Simulation summary

In2GaSb3 in I-4m2 / PET-MAD-S 1.6 (machine-learned potential) / compression modulus: 44 GPa
Sc2CoZn4Pb4 in Pmm2 / SevenNet-l3i5 (machine-learned potential) / compression modulus: 59 GPa
FeCoPdNi in Pmm2 / MACE-MPA-0 (machine-learned potential) / compression modulus: 180 GPa
HgMg2STe2 in P3m1, No. 156 / DFT (PBE) / compression modulus: 38 GPa
MnMo in Pm-3m, No. 221 / DFT-LDA / compression modulus: 303 GPa
Sb2O3 in P-3m1, No. 164 / AM05 (remark: doubtful: the cell is unstable against strain in DFT) / compression modulus: 128 GPa; vs measured: Sb2O3 (Pccn): bulk modulus 27 GPa (powder, high-pressure X-ray diffraction)
Zr3Ti3In2C2 in P4mm, No. 99 / SevenNet-l3i5 (machine-learned potential) / compression modulus: 139 GPa
Cd2Zn6S7Se in Cm / Stillinger-Weber (force field) / compression modulus: 77 GPa
LiHgP in F-43m, No. 216 / DFT-LDA / compression modulus: 66 GPa
K3ZnCl5 in I4/mcm / PET-OMat-S (machine-learned potential) / compression modulus: 14 GPa
Hf2ZrTiN4 in P2/m, No. 10 / PET-OMAD-S (machine-learned potential) / compression modulus: 237 GPa
BAs in Fm-3m, No. 225 / DFT (PBEsol) / compression modulus: 145 GPa; vs measured: BAs (cubic, F-43m): bulk modulus 148 GPa
half-Heusler TaFeSb / MACE-MPA-0+D3(BJ) (machine-learned potential) / compression modulus: 248 GPa
NbVO4 in I41md, No. 109 / PET-OMat-S (machine-learned potential) / compression modulus: 194 GPa
B1 ScN / DFT (PBEsol) / compression modulus: 213 GPa; vs measured: bulk modulus 221 GPa (powder, synchrotron XRD in a diamond anvil cell to 53.9 GPa)
InLiO in P4/mmm, No. 123 / MACE-MPA-0 (machine-learned potential) / compression modulus: 72 GPa
B2 ScAl in Pm-3m, No. 221 / PET-OMAD-S (machine-learned potential) / compression modulus: 74 GPa
WGeV in I4mm / SevenNet-l3i5 (machine-learned potential) / compression modulus: 172 GPa
rock-salt SnP in Fm-3m / DFT-LDA / compression modulus: 83 GPa
CaPd5 in P6/mmm, No. 191, constrained to the CaCu5 lattice / DFT (PBE) / compression modulus: 273 GPa
1T-SnSe2 in P-3m1, No. 164 / r2SCAN+rVV10 / compression modulus: 32 GPa
HfZrCN in P4/mmm, No. 123 / PET-OMAD-S (machine-learned potential) / compression modulus: 237 GPa
WSe3 in Pm-3m / RPBE / compression modulus: 70 GPa
Ag2GaSn in P-6m2, No. 187 / PET-MAD-S 1.6 (machine-learned potential) / compression modulus: 66 GPa
Co6CuAl in P4/mmm, No. 123 / MACE-MPA-0 (machine-learned potential) / compression modulus: 173 GPa
Cd3ZnS4 in P-43m / DFT (PBEsol) / compression modulus: 66 GPa
NiAg3 in Pm-3m, No. 221 / SevenNet-0 (machine-learned potential) / compression modulus: 90 GPa
w-AlN, constrained to the GaN lattice / PET-MAD-S 1.6 (machine-learned potential) / compression modulus: 144 GPa; vs measured: unstrained AlN (wurtzite, P63mc): bulk modulus 202 GPa
zinc-blende TiC in F-43m, No. 216 / DFT (PBEsol) / compression modulus: 175 GPa; vs measured: TiC (NaCl structure, Fm-3m): bulk modulus 242 GPa (from elastic constants)
Li2ZrWO6 in R3 / PET-OMat-S+D3(BJ) (machine-learned potential) / compression modulus: 123 GPa
Ni7Au in Fm-3m, on the lattice of CuNi7 / r2SCAN meta-GGA / compression modulus: 300 GPa
FeCoPt2 in Cmmm, No. 65 / EAM (force field) / compression modulus: 224 GPa